Within r2SCAN, LiCu(BF4)F2 in Ama2 is found to have a calculated VBM–CBM gap of 2.00 eV. CaCdO₂ in P6₃/mmc, no. 194 was studied in r²SCANh, where its magnetic moment equals 0.00 μB per atom. Within an independent-particle absorption spectrum (r²SCAN, shifted to HSE06's gap), LuBiO₃ in Pnma, no. 62 (gap: HSE06, wavelength: 589, thickness: 500) is found to have a calculated optical absorption edge minus bandgap of 0.32 eV, a spread of the absorption onset energy E_onset between polarisations of 0.18 eV, an α(589 nm) of 0.00 per μm, a theoretical maximum solar cell efficiency for a film 500 nm thick of 0.0 %, an optical constant n at 589 nm of 2.36 and a double refraction for 589 nm light of 0.069. MgCd₃(CO₃)₄ in R-3, no. 148 was studied in r2SCAN, where its formation energy from the elements equals -1.69 eV per atom. Within PBE, InTaS₂ in P-6m2, no. 187 is found to have an average volume per atom of 21.5 A^3/atom. Li₆Mg₄O₇ in R-3m, no. 166 was studied in r2SCAN, where its shear modulus equals 97 GPa and its E-modulus equals 230 GPa. Mg(SO₃F)₂·2H₂O in P2₁/c, no. 14 was studied in r²SCAN+rVV10, where its ρ equals 2.25 g/cm3, its E_compound − E_competing phases equals 22 meV/atom and its cohesive energy equals 4.15 eV per atom. UTaCN in Pnma, no. 62 was studied in r2SCAN, where its formation energy from the elements equals -1.10 eV per atom. Within r²SCAN+U, MnPtO₄ in I4₁md, no. 109 is found to have a magnetic moment of 0.00 μB per atom. Within PBEsol against the same mixture, Ra₂BaPtPo₂ in P-3m1, no. 164 (compare: mixture) is found to have an energy above the competing phase assemblage at the GGA-PBEsol level of 98 meV/atom. WMo2Se6 in P-62m was studied in an optimally tuned hybrid (PBE-based, with a spin-orbit correction), where its calculated difference between the minimum direct gap and the fundamental gap with the optimally tuned hybrid functional equals 0.00 eV. Within r2SCAN, Mn3Fe5Co8 in P4/mmm is found to have a maximum on-site magnetic moment of 3.33 Bohr magnetons, a saturation magnetisation μ_0M_s of 2.35 T, an absolute spin polarisation at the Fermi level of 44 % and an E(lowest non-FM order) − E(FM) of 67 meV per magnetic atom. Fe₃Al₂Si₃ in P-1, no. 2 was studied in PBE, where its average volume per atom equals 12.3 A^3/atom. Experiment gives it a volume of 12.54 Å³/atom (293 K, diffraction). LuRu in Pm-3m was studied in r2SCAN, where its ρ equals 12.61 g/cm3, its cohesive energy equals 5.76 eV per atom and its electronic density of states at the Fermi level N(EF) equals 0.79 per eV per atom. Cs₅Sc₃Sb₂Te₁₀ in C2/m, no. 12 was studied in r²SCAN+D3, where its average volume per atom equals 36.9 A^3/atom. K₂SrP₆ in R-3m, no. 166 was studied in LAK, where its calculated minimum direct band gap equals 1.22 eV. Within PBEsol, Rb2KAuSe2 in R3m is found to have a magnetic moment of 0.00 μB per atom. Within r2SCAN, Ca₂Rh₂As in Fdd2, no. 43 is found to have a B0 of 76 GPa. Sr₂TaMoO₆ in P2₁/c, no. 14 was studied in r²SCAN+U, where its magnetic moment equals 0.00 μB per atom. Within PBE, V₂C in Pbcn, no. 60 is found to have a ρ of 5.77 g/cm3, an E_compound − E_competing phases of -56 meV/atom, a cohesive energy of 6.70 eV per atom and an electronic density of states at the Fermi level N(EF) of 0.52 per eV per atom. Experiment gives V2C (phase not stated) a density of 5.665 g/cm³ (X-ray). Within r2SCAN, La3Co2Si2N3 in I4/mmm is found to have a calculated VBM–CBM gap of 0.00 eV. Li3Fe3Te2O12 in P2 was studied in r2SCAN, where its maximum on-site magnetic moment equals 3.87 Bohr magnetons, its saturation magnetisation μ_0M_s equals 0.28 T and its E(lowest non-FM order) − E(FM) equals -51 meV per magnetic atom. AlRhS₃ in R3c, no. 161 was studied in r2SCAN, where its formation energy from the elements equals -0.91 eV per atom. Mn7Rh3 in I41md was studied in r2SCAN, where its ρ equals 8.24 g/cm3, its E_compound − E_competing phases equals 50 meV/atom, its cohesive energy equals 4.21 eV per atom and its electronic density of states at the Fermi level N(EF) equals 0.47 per eV per atom. Within r2SCAN, NdHo3S6 in P21/m is found to have a B0 of 79 GPa. GdPd₇ in Fm-3m, no. 225 was studied in r2SCAN (remark: the magnetic order is undecided), where its maximum on-site magnetic moment equals 6.99 Bohr magnetons, its saturation magnetisation μ_0M_s equals 0.62 T, its absolute spin polarisation at the Fermi level equals 9 % and its E(lowest non-FM order) − E(FM) equals 0.0 meV per magnetic atom. U₃Ni₄Ge₄ in Immm, no. 71 was studied in r2SCAN, where its average volume per atom equals 17.5 A^3/atom. SrLaCoO₄ in P-1, no. 2 was studied in r²SCAN+U, where its magnetic moment equals 0.00 μB per atom. LiTiBO₄ in I-4, no. 82 was studied in r2SCAN, where its magnetic moment equals 0.00 μB per atom. Within r2SCAN, ScZnAl in P-62m, no. 189 is found to have an average volume per atom of 17.8 A^3/atom. ThHgPo3 in Cmcm was studied in r²SCAN+rVV10, where its formation energy from the elements equals -0.65 eV per atom. Within r2SCAN, Sc₂FeBeSi in C2/m, no. 12 is found to have an average volume per atom of 15.9 A^3/atom.